1. InAgTe₂ [I-42m], +1% isotropic strain within the (110) plane: DFT (r2SCAN) volume 35.7 Å3/atom [observed: unstrained InAgTe2 (I-42d): volume 33.02 Å³/atom (diffraction)]
2. BiHgCsF₆ [P3]: DFT-PBEsol volume 15.6 Å3/atom
3. Co₂WTa₃ [Fmm2]: DFT (LDA) volume 14.4 Å3/atom
4. BeZn4Se5 [I-4m2]: SOGGA volume 21.0 Å3/atom
5. Y3Sc2InN6 [C2/m], +3.6% uniaxial strain along [010]: DFT-PBEsol volume 13.3 Å3/atom
6. GaAl3N2P2 [P3m1]: r2SCAN+SOC volume 15.3 Å3/atom
7. ZnMgSr [P4/nmm]: DFT (LDA) volume 25.4 Å3/atom
8. CdNaRbF₆ [P312]: WC volume 19.3 Å3/atom
9. V₂HfS₄Se₂ [P-3m1]: vdW-DF volume 22.3 Å3/atom
10. Sc₃Y₂N₅ [R3m]: DFT-PBEsol volume 15.6 Å3/atom
11. Sr₃GeN₃ [R-3]: DFT (r2SCAN) volume 18.9 Å3/atom
12. Ag₄LiF₅ [I4/m]: r2SCANh volume 12.9 Å3/atom
13. AuSrAs [P6₃/mmc]: r2SCAN+rVV10 volume 24.5 Å3/atom
14. AlB3P2As2 [P3m1], -2% biaxial strain in the (0001) plane: HSEsol volume 13.9 Å3/atom
15. ordered Ga₀.₅Al₀.₅BN₂ [Pm], +3% isotropic strain within the (010) plane: DFT-PBEsol volume 8.6 Å3/atom
16. γ-CuBr [F-43m], under 1.5 GPa pressure: GFN1-xTB (tight binding) volume 23.8 Å3/atom [observed: CuBr (F-43m) at ambient pressure: volume 23.09 Å³/atom (diffraction)]
17. Ti₂HfScN₄ [P2/m]: SevenNet-l3i5 (machine-learned potential) volume 10.6 Å3/atom
18. Ca3Mg [Pm-3m]: DFT (r2SCAN) volume 36.9 Å3/atom
19. C₂H₆Zn [P2₁/c], under 0.5 GPa pressure: HSE06+D3 volume 9.4 Å3/atom
20. Ti4Pt4In2BiSb [I-4]: PET-MAD-S 1.6+D3(BJ) (machine-learned potential) volume 19.8 Å3/atom
21. VMgGe [P4/nmm]: SevenNet-l3i5 (machine-learned potential) volume 17.0 Å3/atom
22. Pd₅Ti₃ [P4/mmm], +3% isotropic strain within the (001) plane: DFT (r2SCAN) volume 15.9 Å3/atom
23. Bi₂HgInAs₂ [Pm]: DFT-PBEsol volume 26.3 Å3/atom
24. CS₁₄ [R-3m]: BEEF-vdW volume 30.8 Å3/atom [observed: volume 25.30 Å³/atom (diffraction)]
25. Y4FeRuNi2 [I4/mmm]: DFT-PBEsol volume 18.4 Å3/atom
26. SnCa₂Se₂S [Imm2], +0.75% isotropic strain within the (001) plane: DFT (LDA) volume 24.6 Å3/atom
27. ScLaO₃ [R-3]: DFT (r2SCAN) volume 14.4 Å3/atom [observed: ScLaO3 (Pnma): volume 13.31 Å³/atom (diffraction)]
28. PtSrO₃ [Imma]: r2SCAN0 volume 12.1 Å3/atom
29. ordered Ga₀.₇₅Al₀.₂₅As₀.₂₅Sb₀.₇₅ [P3m1]: DFT (r2SCAN) volume 27.5 Å3/atom
30. SnTa [P2₁3]: rMS-RPBEl volume 19.7 Å3/atom
31. CaZnAsCl [R-3m]: PET-OMAD-S+D3(BJ) (machine-learned potential) volume 21.6 Å3/atom
32. Ti3TaIn2 [P4/mmm]: LAK volume 19.4 Å3/atom